Calculated properties

## PtCoNi₂Si₂ in P4mm
DFT (PBEsol) results
remark: without LO-TO splitting
highest zone-center phonon: 488 cm-1

## CaBiO₃ in R3, at 10 GPa
DFT (r2SCAN) results
volume: 13.5 Å³/atom

## ordered MgS₀.₂₅Se₀.₅Te₀.₂₅ in P4̄m2, -1.6% uniaxial strain along [110]
DFT (r2SCAN) results
computed smallest direct gap: 2.718 eV

## ordered Ga₀.₇₅Al₀.₂₅As₀.₅Sb₀.₅ in Pmm2
rev-vdW-DF2 results
volume: 26.9 Å³/atom

## RhCuTe4 in P2/m, -0.8% uniaxial strain along [100]
DFT (PBEsol) results
density of states within about 0.2 eV of the Fermi level: 0.442 states/eV per atom
energy relative to the unstrained cell: 0.242 meV/atom
uniaxial stress, positive in tension: -0.492 GPa

## CaCu5-type SrPt₅, +2.4% biaxial strain in the (10-10) plane
DFT (r2SCAN) results
remark: without LO-TO splitting
highest zone-center phonon: 205 cm-1

## Cs₂GeSeTe in P2₁/m
DFT (PBEsol) results
hole mass (harmonic mean over directions): 0.517 m_e

## CaNi₂Si₂N in I4/mmm
DFT (PBEsol) results
volume: 13.5 Å³/atom

## Ga4AlP4As in Imm2
DD-r2SCANH results
computed smallest direct gap: 2.275 eV

## GeS2 in P41212
DFT (r2SCAN) results
volume: 24.0 Å³/atom
lab value: GeS2 (I-42d): volume = 22.88 Å³/atom (diffraction)

## Sr₄HfGe₃O₁₂ in P1̄, on the lattice of Ca4HfGe3O12
DD-RSH-CAM results
computed smallest direct gap: 6.476 eV

## As4Se4IBr3 in Cm
MACE-MPA-0+D3(BJ) (machine-learned potential) results
shear modulus (Hill average): 10.13 GPa
Young's modulus (Hill average): 26.55 GPa
highest zone-centre vibration of the computed cell: 249.5 cm⁻¹
energy of mixing from AsSeBr and AsSeI in the P21/m structure: 0.781 meV/atom
Poisson's ratio (Hill average): 0.311

## Ta₄NiCo in I422, +1% uniaxial strain along [001]
SevenNet-l3i5 (machine-learned potential) results
remark: without LO-TO splitting
highest zone-center phonon: 264 cm-1

## NbTi₅C₆ in P3̄m1, +1.5% uniaxial strain along [0001]
GFN1-xTB (tight binding) results
energy relative to the unstrained cell: 2.221 meV/atom
uniaxial stress, positive in tension: 5.081 GPa

## RbBaAs in P6₃/mmc
DFT (r2SCAN) results
hole mass (harmonic mean over directions): 0.236 m_e

## SrGa₃Si in I4mm
hybrid DFT (HSE06) results
lowest optical phonon at the zone centre (negative if imaginary): 87.16 cm⁻¹

## B20 CoSi in P2₁3, +2.4% uniaxial strain along [110]
DFT (r2SCAN) results
remark: without LO-TO splitting
highest zone-center phonon: 442 cm-1
lab value: unstrained CoSi (P213): highest zone-centre phonon = 420 cm⁻¹ (single crystal, infrared reflectivity)

## Cs₂PdH₄ in P4₂/mnm, +3.6% uniaxial strain along [001], other dimensions held
DFT (PBEsol) results
remark: without LO-TO splitting
highest zone-center phonon: 1860 cm-1

## SnPbSi₂CGe₃ in Cm
PET-MAD-S 1.6 (machine-learned potential) results
formation energy: 0.34 eV/atom

## VTiSi in I4/mmm
DFT (r2SCAN) results
density: 4.909 g/cm³
mean distance to the nearest neighbour: 2.479 Å
lattice constant a: 3.529 Å
lattice constant c: 13.79 Å
mean distance from the V site to its 5 nearest neighbours: 2.533 Å

## LaHfAs in P4/nmm
DFT (r2SCAN) results
formation energy: -1.03 eV/atom

## Mn2CoIn in F-43m, -1.5% biaxial strain in the (111) plane, other dimensions held
DFT (r2SCAN) results
remark: not the ground state
magnetic moment: 2.04 μB/atom
lab value: unstrained Mn2CoIn (F-43m): saturation moment per atom = 0.475 μB (polycrystal, 5 K, SQUID)

## Ga₃BN₂P₂ in P3m1
DFT (PBEsol) results
elastic constant C33: 329.5 GPa
elastic constant C44: 59.86 GPa
Poisson's ratio (Hill average): 0.265
Vickers hardness (empirical estimate): 11.37 GPa
longitudinal speed of sound in a polycrystal: 7.040 km/s
transverse speed of sound in a polycrystal: 3.979 km/s

## SrLaCu₂P₂ in P3̄m1, on the lattice of SrLaPt2P2
DFT (r2SCAN) results
resistivity from phonons at 300 K (in the basal plane): 53.96 μΩ cm
resistivity from phonons at 300 K (along c): 685.0 μΩ cm
electron-phonon coupling constant λ: 0.393
electrons' mean free path at 300 K: 4.213 nm

## W2Al in I4/mcm
DFT (PBEsol) results
resistivity times mean free path, ρλ (in the basal plane): 22.35 10⁻¹⁶ Ω m²
resistivity times mean free path, ρλ (along c): 8.555 10⁻¹⁶ Ω m²
Poisson's ratio (Hill average): 0.301
longitudinal speed of sound in a polycrystal: 5.216 km/s
transverse speed of sound in a polycrystal: 2.783 km/s
elastic Debye temperature: 374.3 K

## Ge2As2S2Te3 in R3m
rVV10 results
remark: doubtful
electron effective mass: 0.19 m_e

## ZrS2 in Fd-3m
hybrid DFT (HSE06) results
computed band gap: 1.25 eV
lab value: ZrS2 (1T, P-3m1): band gap = 1.7 eV

## Y₂ZnC in P6₃/mmc
DFT (PBEsol) results
density of states within about 0.2 eV of the Fermi level: 0.982 states/eV per atom
shear modulus (Hill average): 16.35 GPa
Young's modulus (Hill average): 45.45 GPa
elastic constant C11: 119.7 GPa
elastic constant C12: 48.31 GPa
elastic constant C13: 57.17 GPa

## Ba2Ga3Si in P6/mmm, -3% biaxial strain in the (11-20) plane
DFT (PBEsol) results
computed band gap: 0.00 eV

## ordered Cd₀.₈Mg₀.₂Te in R3̄m
PET-OMAD-S (machine-learned potential) results
volume: 26.7 Å³/atom

## ordered In₀.₇₅Al₀.₂₅Sb in Pm
revPBE0 results
computed smallest direct gap: 1.295 eV

## Ag₂CuSbTe₄ in I4̄2m, +2% uniaxial strain along [100]
DFT (PBEsol) results
volume: 30.4 Å³/atom